formula, symmetry, system, experiment, method, remark, top optical phonon [cm⁻¹]
scandium orthovanadate (ScVO4), Cmcm, -, "ScVO4 (I41/a): highest zone-centre phonon = 826.1 cm⁻¹ (powder, Raman)", DFT-PBEsol, without LO-TO splitting, 936
WRu4Al3, I4/mmm, uniaxially strained by -1.5% along [100], -, DFT-r2SCAN, without LO-TO splitting, 376
Ca3W2N6, I4/mmm, -3.6% biaxial (001) strain at constant perpendicular cell length, -, DFT-PBEsol, without LO-TO splitting, 933
Cu2CdSnS2Se2, C2, ε_biax = -0.75% in the (001) plane, -, PET-OMAD-S (machine-learned potential), without LO-TO splitting, 321